Calculated properties

Compound & Space group & System & Theory & Remark & Result & measured \\
\hline
hexagonal MoRu$_{3}$ & No. 194 & - & MS0 & - & density of states within about 0.2 eV of the Fermi level 0.962 states/eV per atom & - \\
Br2FHRb4 & P2/m, monoclinic & - & DFT (PBEsol) & - & volume 31.3 Å³ per atom & - \\
tetragonal Ti$_{2}$AgH$_{2}$ & No. 139 & - & DFT (r2SCAN) & - & density of states within about 0.2 eV of the Fermi level 0.662 states/eV per atom & - \\
AlN & F-43m & - & AFQMC & - & volume 10.6 Å³ per atom & AlN (P63mc): volume 10.43 Å³/atom (diffraction) \\
rhombohedral Pb$_{4}$SnTe$_{5}$ & No. 166 & - & r²SCAN+rVV10 & doubtful: it includes the strain energy of another functional's geometry & formation energy -0.46 eV per atom & - \\
A15 V3Ir & Pm-3n & +0.75% shear strain between [001] and [110] & DFT (PBEsol) & doubtful: the differences between the cells may be largely numerical noise or rounding; without LO-TO splitting & highest zone-center phonon 334 cm⁻¹ & - \\
monoclinic Ta$_{2}$Nb$_{7}$ & No. 12 & +2% biaxial strain parallel to (100) & PET-MAD-S 1.6 (machine-learned potential) & - & lowest optical phonon at the zone centre (negative if imaginary) 73.79 cm⁻¹ & - \\
orthorhombic AgTaNbMo$_{3}$ & No. 35 & - & DFT (r2SCAN) & - & phonon-limited resistivity at 300 K 25.5 μΩ cm & - \\